Calculated properties

[hybrid DFT (HSE06)] HfWO4 (space group P21), (100) surface, 9.8 Å film: calculated bandgap energy = 0.86 eV
[revPBE] BaSrHf2O6 (space group Amm2) (remark: doubtful: it includes the strain energy of another functional's geometry): ΔHf = -3.11 eV per atom
[DFT (r2SCAN)] hausmannite (manganese(II,III) oxide), Zn_Mn center (site 1 of 2), 16.7% Zn-doped (remark: not the ground state): net spin magnetic moment per cell = 21 μ_B, largest single-site spin moment (m_max) = 4.416 μ_B
[rSCAN] hexagonal zinc selenide, V_Zn^× center, 36-atom cell, Se-rich growth conditions (remark: doubtful: it includes the strain energy of another functional's geometry): energy of formation = 1.90 eV
[DFT-PBEsol] rutile magnesium fluoride, Cu_Mg center, -2.4% biaxial strain in the (001) plane, 1/8 doping: net spin magnetic moment per cell = 1 μ_B, largest single-site spin moment (m_max) = 0.750 μ_B
[PBE0@PBE] antimony tribromide (space group R-3), isolated sheet, 2L: calculated smallest direct gap = 4.345 eV
[SevenNet-0+D3(BJ) (machine-learned potential)] SbNbN2Cl2 (space group R3m): lowest zone-center optical phonon frequency (negative if imaginary) = 81.34 1/cm
[DFT-PBEsol] wurtzite silicon carbide(11-20) surface, H-passivated thin film, t = 4.6 Å: electron affinity χ = 1.99 eV
[DFT-PBE] silver subfluoride(10-10) surface (space group P-3m1), 12.5 Å thick layer: electronic DOS in a window of about ±0.2 eV centered on the Fermi energy = 0.106 states/eV per atom
[DFT (r2SCAN)] Ge7Si5 (space group Cm), V_Si^× center (site 4 of 5), 36-atom simulation cell (remark: doubtful: the moment doesn't fit the electron count, so bands are partly filled on this k-mesh): net spin magnetic moment per cell = 0.562 μ_B, largest single-site spin moment (m_max) = 0.096 μ_B
[PBE0@PBE] ordered ZnS0.5Se0.5(11-20) surface (space group R3m), 7.8 Å thick layer: IP = 6.99 eV
[hybrid DFT (HSE06)] ZnPbSSe (space group P3m1), Bi_Pb center (4-fold site), 1 in every 8 substituted (remark: doubtful): net spin magnetic moment per cell = 0.500 μ_B, largest single-site spin moment (m_max) = 0.059 μ_B
[PBE+D3(BJ)] LiAlSiGeO6 (space group C2): effective mass of electrons = 0.47 m₀
[DFT-PBE] GaAlCu2O4 (space group P-3m1), V_Al^× center, 32-atom simulation cell, with respect to the elemental phases: energy of formation = 9.16 eV
[DFT-PBEsol] antimony, (0001)-cut slab, t ≈ 15 Å, outermost Sb atoms replaced with Ge: workfunction = 4.64 eV
[LAK] antifluorite Na2S (space group Fm-3m), (111) surface, 7.5 Å film (remark: doubtful: it includes the strain energy of another functional's geometry): E_surf = 0.33 J/m2
[rev-vdW-DF2] graphite (carbon) (space group P63/mmc), isolated sheet, 4L (remark: without LO-TO splitting): highest optical phonon frequency at Γ = 1572 1/cm
[PET-OMat-S (machine-learned potential)] CuAg (space group P3m1): GH = 29.94 GPa, Young's modulus (Voigt–Reuss–Hill average) = 82.24 GPa, elastic stiffness coefficient c11 = 152.4 GPa, elastic stiffness coefficient c12 = 98.58 GPa, elastic stiffness coefficient c13 = 76.22 GPa, elastic stiffness coefficient c33 = 167.4 GPa
[BLYP] Cd2ZnMg3O6 (space group Pm): atomic volume = 14.1 Å^3/atom
[PBE+D3] CuPt-ordered InAlP2 (space group R3m), neutral Li interstitial, 28-atom cell, from the pure elements (remark: doubtful: it includes the strain energy of another functional's geometry): energy of formation = 0.28 eV
[r²SCAN+D4] Sb2Se2Te (space group R-3m), isolated sheet, layer number N = 1: ΔHf = -0.15 eV per atom
[DFT-PBE] SnO2 (space group P3221), (0001) surface, 8.3 Å film: calculated smallest direct gap = 1.874 eV; vs lab value: bulk SnO2 (P42/mnm): band gap 3.54 eV
[rev-vdW-DF2] HfSTe (space group P3m1), sheet, 2 layers: energy of cleavage = 0.40 J/m2
[optB86b-vdW] β-gallium(II) sulfide, isolated sheet, layer number N = 1: IP = 6.44 eV; vs lab value: GaS (P63/mmc): ionisation energy 6.5 eV (ultraviolet photoemission in ultrahigh vacuum)